Simulation summary

Formula & Symmetry & Functional & Result & measured \\
\hline
Mg2CdZn3Se6 & P31m & PET-OMat-S (machine-learned potential) & Voigt–Reuss–Hill shear modulus 19.66 GPa; modulus of elasticity (Hill average) 51.99 GPa; highest Γ-point phonon frequency of the simulation cell 287.1 cm⁻¹; formation energy referenced to the P3m1 phases of MgZnSe2 and CdZnSe2 -0.655 meV atom⁻¹ & - \\
InGaS2 & P63mc & SevenNet-0+D3(BJ) (machine-learned potential) & Voigt–Reuss–Hill shear modulus 14.21 GPa; modulus of elasticity (Hill average) 37.33 GPa; elastic constant C11 82.79 GPa; elastic constant C12 37.15 GPa; elastic constant C13 10.24 GPa; elastic constant C33 44.96 GPa & - \\
diamond (carbon) & - & MEAM (force field) & Voigt–Reuss–Hill shear modulus 291.4 GPa; modulus of elasticity (Hill average) 717.5 GPa; elastic constant C11 641.6 GPa; elastic constant C12 346.2 GPa; elastic constant C44 458.2 GPa; ν_VRH 0.231 & shear modulus 533.4 GPa (diamond, isotropic average), Young's modulus 1140 GPa (single crystal, GHz ultrasonic interferometry), C11 1079 GPa (diamond, single crystal, 298 K), C12 124.8 GPa (diamond, single crystal, isotopically pure 12C, Brillouin scattering), C44 577.4 GPa (diamond, single crystal, Brillouin scattering), Poisson's ratio 0.07 (diamond, 298 K) \\
ordered Ta0.5Nb0.5Ga3 & #12 & PET-MAD-S 1.6 (machine-learned potential) & Voigt–Reuss–Hill shear modulus 72.42 GPa; modulus of elasticity (Hill average) 178.9 GPa & - \\
ordered Si0.75Ge0.25C & #215 & GFN1-xTB (tight binding) & Voigt–Reuss–Hill shear modulus 130.3 GPa; modulus of elasticity (Hill average) 319.4 GPa; formation energy referenced to the F-43m phases of SiC and GeC -58.43 meV atom⁻¹; ν_VRH 0.226; empirical-model Hv 19.67 GPa; v_L (polycrystal) 9.974 km s⁻¹ & - \\
NbZrHf3C3N2 & #44 & PET-MAD-S 1.6 (machine-learned potential) & Voigt–Reuss–Hill shear modulus 160.4 GPa; modulus of elasticity (Hill average) 389.5 GPa; highest Γ-point phonon frequency of the simulation cell 616.5 cm⁻¹; formation energy referenced to the Imm2 phases of Hf4NbC3N2 and Zr4NbC3N2 -0.388 meV atom⁻¹; ν_VRH 0.214; v_L (polycrystal) 6.390 km s⁻¹ & - \\
Sn2CuAg5 & #25 & PET-OMat-S (machine-learned potential) & Voigt–Reuss–Hill shear modulus 12.72 GPa; modulus of elasticity (Hill average) 36.10 GPa; ν_VRH 0.419 & - \\
NaCaLaI6 & P312 & PET-OMat-S+D3(BJ) (machine-learned potential) & Voigt–Reuss–Hill shear modulus 7.83 GPa; modulus of elasticity (Hill average) 20.82 GPa; elastic constant C11 28.51 GPa; elastic constant C12 15.08 GPa; elastic constant C13 16.95 GPa; elastic constant C33 28.27 GPa & - \\